DFT results

formula  space group  theory  atomic volume [A^3/atom]  observed
SrPd₂F₁₁ (strontium palladium fluoride)  I4/mcm  r2SCAN  15.1  -
V6Ga7  Cm  r2SCAN  14.6  -
K2GaAsI6  R3  r2SCAN+rVV10  38.9  -
BiCrO₄ (bismuth chromium oxide)  Cmmm  r2SCAN+U  11.8  -
Ta3WMn4  Pmmm  r2SCAN  13.9  -
Ba₆HgTe₃I₂  C2/m  r2SCAN+rVV10  43.0  -
YCu₂Sb₂O₄Se₂  I4/mmm  r2SCAN+rVV10  15.7  -
AgCuTiS₃ (silver copper titanium sulfide)  P2₁/m  r2SCAN  18.3  -
Zr-Pd-Au compound ZrPd₆Au₅  Cmmm  r2SCAN  16.4  -
CoIrSe₆ (cobalt iridium selenide)  P1̄  r2SCAN  19.7  -
La8Ge5Si  I-4  r2SCAN  29.6  -
Bi₂ZnO₆ (bismuth zinc oxide)  P3̄1m  r2SCAN  12.8  -
V-Fe-Ga compound V₆FeGa  Pm3̄  r2SCAN  13.0  -
Hf-Ti-Ni compound Hf₂TiNi₃  Pmmn  r2SCAN  15.2  -
C₁₆H₂₄CoN₂O₁₄S₂  P1̄  r2SCAN+rVV10  9.5  -
Ba2Sr2Pt  C2/m  r2SCAN+rVV10  49.3  -
C₆H₁₂K₂MnN₈O₁₆  P1̄  r2SCAN+U+rVV10  10.2  volume 10.67 Å³/atom (163 K, diffraction)
Sc₂AuC (scandium gold carbide)  P6₃/mmc  r2SCAN  16.8  -
KZnAuSe2  Cmme  r2SCAN+rVV10  26.0  -
Ti₂FeAs (titanium iron arsenide)  P2₁/m  r2SCAN  15.2  -
AmTa4O11  P6322  r2SCAN  13.1  -
Mo-Co-Zn compound MoCo₂Zn  P4/mmm  r2SCAN  12.6  -
K3Nb2AsSe11  Cc  r2SCAN+rVV10  27.6  volume 27.76 Å³/atom (diffraction)
MgIrGe (magnesium iridium germanide)  Pnma  r2SCAN  16.3  -